monoclinic S3 Se1 Sn2 (No. 11) / LDA (remark: doubtful: it includes the strain energy of another functional's geometry) / formation energy from the elements -0.47 eV per atom
ZnGeN2 (R-3m) / GGA-PBE / theoretical max. energy gap near E$_F$ 0.706 eV / theoretical E$_{LUMO}$ − E$_{HOMO}$ 0.706 eV; vs experiment: ZnGeN2 (Pna21): band gap = 3.2 eV (powder, diffuse reflectance at room temperature)